{"compound": "orthorhombic BaAg2TiS4", "space_group": "I222", "method": "LDA", "cell volume per atom [Å^3/atom]": 22.0}
{"compound": "monoclinic In2Al2P3As", "space_group": "Cm", "system": "V_{P} (q = 0) (next to 1 Al and 3 In), biaxial ε∥ = +0.5%, (001) plane in the ordered lattice's basis, cell size 48 atoms, μi at pure-element values", "method": "PBEsol", "remark": "doubtful", "formation enthalpy [eV]": 2.77}
{"compound": "rock-salt VC", "space_group": "Fm-3m", "system": "(001) facet, thickness t = 4.1 Å", "expt.": "VC (Fm-3m): work function 3.85 eV (298 K)", "method": "WC", "workfunction [eV]": 4.01}
{"compound": "trigonal GeSi15", "space_group": "P3m1", "method": "r2SCAN", "calculated largest Eg near the Fermi energy [eV]": 0.559, "calculated E_LUMO − E_HOMO [eV]": 0.559}
{"compound": "ferroelectric LiNbO3", "space_group": "R3c", "expt.": "volume 10.62 Å³/atom (300 K, diffraction)", "method": "PET-OMat-S (machine-learned potential)", "cell volume per atom [Å^3/atom]": 11.1}
{"compound": "PtCu3", "space_group": "Pm-3m", "expt.": "a = 3.682 Å (ordered Cu3Au type)", "method": "PBE", "unit-cell edge length a [Å]": 3.730, "mass per unit volume [g/cc]": 12.34, "mean nearest-neighbour distance [Å]": 2.638, "minimum nearest-neighbour distance [Å]": 2.638}
{"compound": "AlInGa2P4", "space_group": "I-42m", "method": "PBE0@PBE", "calculated VBM–CBM gap [eV]": 2.94}
{"compound": "tetragonal YSc2InN4", "space_group": "I4/mmm", "system": "V_{N} (q = 0) (next to 1 In, 4 Sc and 1 Y), 32-atom supercell", "method": "HSE06", "calculated largest Eg near the Fermi energy [eV]": 0.930, "calculated E_LUMO − E_HOMO [eV]": 0.000}
{"compound": "rhombohedral GeSb2Se2Te2", "space_group": "R3m", "system": "two-dimensional structure, 1L", "method": "rSCAN", "remark": "doubtful", "valence band maximum below the vacuum level [eV]": 5.95}
{"compound": "rhombohedral Cu4Al", "space_group": "R-3m", "system": "(0001) facet, thickness t = 10.4 Å", "method": "PBE+D2", "workfunction [eV]": 4.78}
{"compound": "monoclinic Ti3Nb2CN4", "space_group": "Cm", "method": "r2SCAN", "density of states within about 0.4 eV of the Fermi energy [states/eV per atom]": 0.383}
{"compound": "monoclinic PtPdTe4", "space_group": "P21/c", "system": "(010) facet, thickness t = 13.5 Å", "method": "PET-MAD-S 1.6+D3(BJ) (machine-learned potential)", "surface energy per unit area [J m-2]": 0.40}
{"compound": "WPt3", "space_group": "I4/mmm", "system": "(100) surface, 3.9 Å film", "method": "PBEsol", "remark": "doubtful: it includes the strain energy of another functional's geometry", "surface energy per unit area [J m-2]": 2.58}
{"compound": "orthorhombic ZrTiSi4", "space_group": "F222", "method": "WC", "density of states within about 0.2 eV of the Fermi energy [states/eV per atom]": 0.348}
{"compound": "tetragonal In3P2As", "space_group": "I-4m2", "system": "(100) facet, thickness t = 6.4 Å", "method": "PBE+D3(BJ)", "EA [eV]": 4.45}
{"compound": "trigonal Ge4Si3C", "space_group": "P3m1", "system": "(11-20) facet, thickness t = 9.4 Å", "method": "LDA", "valence band maximum below the vacuum level [eV]": 4.79}